Y4FeGa12 (Im-3m): theory against experiment

Volume
- calculated, DFT-r2SCAN: 18.4 Å³/atom
- calculated, DFT-PBE: 18.75 Å³/atom
- lab: 18.48 Å³/atom (298 K, diffraction)

Lattice constant a
- calculated, DFT-PBE: 8.608 Å
- calculated, DFT-r2SCAN: 8.554 Å
- lab: 8.565 Å (298 K, diffraction)